Simulation summary

- Zr3Mg (Pmm2): PET-OMat-S (machine-learned potential) isotropic shear modulus μ (Hill approximation) 25.06 GPa, Young's modulus (Voigt–Reuss–Hill average) 67.26 GPa, ν (Hill average) 0.342, polycrystalline longitudinal elastic wave velocity vl 4.386 km/s, transverse wave speed cT in a polycrystalline solid 2.149 km/s, Debye temperature from elastic wave velocities 253.4 K
- Zn2CuNiAu2Ti2 (P-4m2): DFT-PBEsol minimum optical phonon frequency ω_min at the Γ point (imaginary modes negative) 16.58 1/cm
- Zn3HgCa2O6 (P3m1): MACE-MPA-0 (machine-learned potential) bulk modulus 90 GPa
- TiGeO4 (Cmmm), at 10 GPa: PET-OMat-S (machine-learned potential) mean atomic volume 9.8 Å^3/atom
- InBN2 (I-42d): DFT-PBEsol effective mass of electrons 0.32 m_e
- LaZnSi (P63/mmc): DFT-HSE06 elastic stiffness coefficient c33 124.1 GPa, elastic stiffness coefficient c44 62.68 GPa, ν (Hill average) 0.189, polycrystalline longitudinal elastic wave velocity vl 5.349 km/s, transverse wave speed cT in a polycrystalline solid 3.311 km/s, Debye temperature from elastic wave velocities 384.6 K
- PtAlLa2Ge2 (Pc): DFT-HSE06 calculated E_gap 0.00 eV
- Sr2CAs2ClBr (Cm), uniaxially strained by -1% along [010]: DFT-r2SCAN minimum optical phonon frequency ω_min at the Γ point (imaginary modes negative) 38.71 1/cm
- RbSr2NaCl6 (R3): DFT-PBEsol (remark: doubtful) hole eff. mass (directional harmonic avg.) 4.080 m_e
- Rh2Mo (P63/mmc): N12 electronic density of states near the Fermi level (within about 0.2 eV) 1.063 states/eV per atom
- SnPtSe (Pca21): DFT-PBEsol ΔHf -0.61 eV atom⁻¹
- NiZr2Ge (P21/m): N12 mean atomic volume 17.4 Å^3/atom
- MnS (Cmc21): DFT-PBEsol largest local spin magnetic moment μ_spin 3.804 μ_B [experimental value: MnS (α, Fm-3m): ordered moment = 5 μB (for Mn, low temperature, neutron diffraction)]
- LiLaSrSSe2 (Cmcm): MS0 (remark: doubtful: it includes the strain energy of another functional's geometry) ΔHf -2.02 eV atom⁻¹
- WGe2 (I4/mmm), +2% biaxial strain in the (001) plane, other dimensions held: SevenNet-l3i5 (machine-learned potential) strain energy per atom 13.57 meV per atom, mean in-plane normal stress in the tension-positive convention 6.705 GPa
- AlTa4Ge (I422): vdW-DF2 (remark: without LO-TO splitting) highest Γ-point phonon frequency 384 1/cm
- TcRbF6 (Fm-3m), under biaxial strain of +3% in the (110) plane: DFT-r2SCAN (remark: doubtful) distance from rubidium to the closest atom in its first coordination shell 2.799 Å, longest Rb bond length in the first coordination shell 2.943 Å
- CoNb2 (I4/mmm): DFT (LDA) mean atomic volume 14.9 Å^3/atom
- NbRu2In (I4/mmm): optPBE-vdW mean atomic volume 16.3 Å^3/atom
- TiCs2Br4Cl2 (I4/mmm): DFT-r2SCAN mean atomic volume 33.9 Å^3/atom
- CuBiSeO (P4/nmm), under biaxial strain of -1.5% in the (001) plane: PET-OMAD-S (machine-learned potential) κl,avg (300 K) 2.043 W/m-K, phonon thermal conductivity perpendicular to the c-axis at 300 K 2.615 W/m-K, c-axis κ_lat at 300 K 0.898 W/m-K, average κL at 300 K (isotopically pure) 2.046 W/m-K [experimental value: unstrained CuBiSeO (P4/nmm): thermal conductivity = 1 W/(m K) (polycrystal, 298 K), thermal conductivity = 0.99 W/(m K); unstrained CuBiSeO (P4/nmm): thermal conductivity = 0.89 W/(m K) (polycrystal, 90% dense, 300 K, laser flash)]
- VLiSe3 (Cm): DFT-r2SCAN minimum optical phonon frequency ω_min at the Γ point (imaginary modes negative) 65.53 1/cm
- Al2CoSi (P63/mmc): rMS-RPBEl mean atomic volume 13.4 Å^3/atom
- IrPd2Mo (Cmcm): DFT-HSE06 calculated E_gap 0.00 eV